DFT results

- Ga$_4$NP$_2$As (I$\bar{4}$2m), under +1.8% shear between [110] and [001]: DD-r2SCANH computed energy band gap 1.56 eV
- Ruddlesden–Popper Sr$_4$Ti$_3$O$_{10}$, (110) biaxial strain, ε = +1.6%: HSE06 computed energy band gap 3.24 eV [measured: Sr4Ti3O10 (I4/mmm): band gap = 3.39 eV (film, 49.3 nm, in the basal plane, ellipsometry and reflectivity)]
- Cs$_2$POF$_5$ (I4mm): AM05 computed energy band gap 4.78 eV
- Sr$_2$Mg$_2$SiGe (P4mm), -1.5% uniaxial strain parallel to [110]: optB88-vdW computed energy band gap 0.00 eV
- LiBaInBi$_2$ (I$\bar{4}$m2): mTASK computed energy band gap 0.00 eV
- ScCu5S (P4/mmm): HSE06 computed energy band gap 0.00 eV
- perovskite GdScO$_3$: B1WC computed energy band gap 5.73 eV
- InAl$_7$N$_5$As$_3$ (Pm): HSEsol computed energy band gap 0.28 eV